First-principles data

We ran DFT (PBE) on Cd2ZnSeTe2 in I-4m2, tetragonal and found that its hole effective mass (harmonic mean over directions) is 0.144 m_0. When CuAu-ordered InGaP2 in P-4m2 (+2% biaxial strain in the (001) plane, other dimensions held) is calculated with DFT-LDA, the hole effective mass (harmonic mean over directions) is 0.134 m_0, the strain energy Es is 9.229 meV/atom and the average of the two in-plane principal stresses (tension taken as positive) is 3.158 GPa. We ran DFT (PBEsol) on TiSiC2 in P-4m2, tetragonal (+2% biaxial strain in the (110) plane) (remark: doubtful: the gap is so narrow that the bands may be inverted) and found that its hole effective mass (harmonic mean over directions) is 0.770 m_0. When unstrained Cu2O (cuprite, Pn-3m) is measured, the hole mass is 0.58 m_e. When cuprite Cu2O (-1.5% biaxial strain in the (001) plane, other dimensions held) is calculated with SCAN, the hole effective mass (harmonic mean over directions) is 0.383 m_0, the strain energy Es is 6.172 meV/atom and the average of the two in-plane principal stresses (tension taken as positive) is -4.448 GPa.